Simulation summary

chalcopyrite-type BeSiP2 by MN15 -> theoretical band gap 3.15 eV
orthorhombic Ni2ZrMg (Amm2, #38) by DFT-HSE06 -> theoretical band gap 0.00 eV
S (Cmme) by MN12-SX -> theoretical band gap 1.29 eV [measured: S (Fddd): band gap 2.5 eV]
tetragonal PdMoTi2 (P4/mmm, #123) by revTPSS -> theoretical band gap 0.00 eV
orthorhombic SeOF2 (Pca21, #29) by evGW@r2SCAN -> theoretical band gap 7.96 eV
fergusonite NbLaO4, (001) in-plane biaxial strain of +1.2% by DFT (LDA) -> theoretical band gap 3.99 eV [measured: unstrained NbLaO4 (monoclinic fergusonite, C2/c): band gap 4.35 eV (powder, UV-vis diffuse reflectance)]
Mg4Au4GaSn3 (P-43m) by rev-vdW-DF2 -> theoretical band gap 0.00 eV
Pb2GeSi2 (R-3m) by TM -> theoretical band gap 0.00 eV
NbGa3 (I4/mmm), +1.6% uniaxial strain along [001], other dimensions held by DFT-HSE06 -> theoretical band gap 0.00 eV
hexagonal ScRbTe2 (P63/mmc, #194) by DFT-HSE06 -> theoretical band gap 1.67 eV
orthorhombic ZnRhMg (Amm2, #38), biaxially strained by +3% in the (100) plane, cell otherwise fixed by DFT-HSE06 -> theoretical band gap 0.00 eV
trigonal Mg2SiO4 (P-3m1, #164), (0001) in-plane biaxial strain of +1.5% by DFT-HSE06 -> theoretical band gap 6.52 eV [measured: unstrained Mg2SiO4 (forsterite, Pnma): band gap 8.7 eV (300 K, normal-incidence specular reflectance)]
rhombohedral AgLiTeBr6 (R3, #146) by HSE06+D3 -> theoretical band gap 3.22 eV
Mg2AsN3 (Cmc21), on the lattice of Mg2SbN3 by DFT-PBEsol -> theoretical band gap 1.81 eV
rhombohedral CdS (R3m, #160) by DFT-HSE06 -> theoretical band gap 2.16 eV [measured: CdS (greenockite, P63mc): band gap 2.4 eV]
tetragonal CdAg2SiTe4 (I-42m, #121) by DFT-HSE06 -> theoretical band gap 1.07 eV